First-principles data

Formula  Space group  System  observed  Method  Result
GeSi2Se6  C2/c, monoclinic  -  -  HSEsol  heat of formation -0.39 eV atom⁻¹
KReO4 (potassium tetraoxorhenate(VII))  I41/a, tetragonal  -  -  r²SCAN+rVV10  modulus of rigidity 16 GPa; elastic modulus 40 GPa
In2Sb4Te  R-3m  -  -  DFT (r2SCAN)  spectral bandwidth of optical hyperbolicity 0.00 eV; chroma √(a*² + b*²) 5; CIELAB lightness 87; a* value 4; b* color value (+ yellow, − blue) -3; lowest principal plasma energy 2.66 eV
cinnabar mercury(II) telluride  -  -  HgTe (F-43m): band gap = 0 eV (a semimetal, at an unstated temperature)  hybrid DFT (HSE06)  calculated smallest direct band-gap energy Eg,dir 1.21 eV
(100)-oriented SnIn surface  P4/mmm, tetragonal  -  -  r²SCAN+rVV10  γ_surf 0.53 J/m²
HfSi  F-43m  -  HfSi (Pnma): volume = 16.97 Å³/atom (diffraction)  HSEsol  volume per atom 27.3 Å^3/atom
SnRhZr  P-62c, hexagonal  -  -  DFT (r2SCAN)  volume per atom 19.0 Å^3/atom
Pt2SrGe2  P21/c, monoclinic  -  -  DFT (r2SCAN)  net magnetization 0.00 Bohr magnetons per atom
ZnMg2P2  P3m1, trigonal  -  -  r²SCAN, for one domain at 0 K  magnitude of the longitudinal piezoelectric coefficient d33 along c 24.7 pC/N
(001)-oriented ScGeTe surface  P4/nmm, tetragonal  -  -  r²SCAN+rVV10  γ_surf 0.43 J/m²
BiSnCs  Imm2, orthorhombic  -  -  DFT (r2SCAN)  net magnetization 0.00 Bohr magnetons per atom
HgNa  Pm-3m, cubic  -  -  r²SCAN+rVV10  density 7.73 g/cc; signed distance to the hull of all other phases (positive above) 15 meV atom⁻¹; cohesive energy (E_coh) 1.17 eV atom⁻¹; electronic DOS g(EF) 0.41 per eV per atom
Cu2Ta4O11  C2/c  (20-1) surface  -  r²SCAN+U  γ_surf 1.18 J/m²
CuFeS2  I-42d  -  -  Boltzmann equation in the hybrid HSE06  κC/(κP + κC) at 300 K (phonon BTE, HSE06) 1.00 %; mean relative phonon linewidth at 300 K (BTE, HSE06) 4.00 %
PdO2 (palladium(IV) oxide)  P-3m1, trigonal  carriers: holes  -  PBEsol, with HSE06's band energies  μh (best axis, full matrix elements) 45 cm²/Vs; μh ⊥ c (tetragonal, trigonal or hexagonal) 45 cm²/Vs; hole mobility parallel to the c axis of a uniaxial crystal 17 cm²/Vs; μW for holes 1100 cm²/Vs; hole transport relaxation time τh 48 fs; magnitude of the Seebeck coefficient at a hole concentration of 10¹⁸ cm⁻³ in that model 700 μV K⁻¹
OsLa6Te2  P-62m, hexagonal  -  -  r²SCAN+rVV10  largest local moment 0.15 μB; magnetic polarization J 0.00 T; magnitude of the spin polarization at the Fermi level 17 %; energy change from FM to the most stable non-FM ordering 11 meV per magnetic atom
ordered Sr0.4Ca0.6Si  Cmcm, orthorhombic  -  -  DFT (r2SCAN)  heat of formation -0.57 eV atom⁻¹
HfGeBr6  R3  -  -  hybrid DFT (HSE06)  calculated smallest direct band-gap energy Eg,dir 3.74 eV
GaZn2PN4  Pmn21, orthorhombic  -  -  hybrid DFT (HSE06)  calculated smallest direct band-gap energy Eg,dir 3.64 eV; density 5.61 g/cc; signed distance to the hull of all other phases (positive above) 26 meV atom⁻¹
ZrSc2Te2  I4/mmm, tetragonal  -  -  DFT (r2SCAN)  heat of formation -0.92 eV atom⁻¹
MgTaN2  I41/amd  -  -  hybrid DFT (HSE06)  calculated Eg 0.00 eV
Zr4P3Te2  P-3m1  -  -  r²SCAN+D4  volume per atom 22.2 Å^3/atom
BiAsO3  P21  -  -  r²SCAN+D4  ε(0) 16.0
BiDyPrO4Cl  P4mm, tetragonal  -  -  hybrid DFT (HSE06)  volume per atom 17.6 Å^3/atom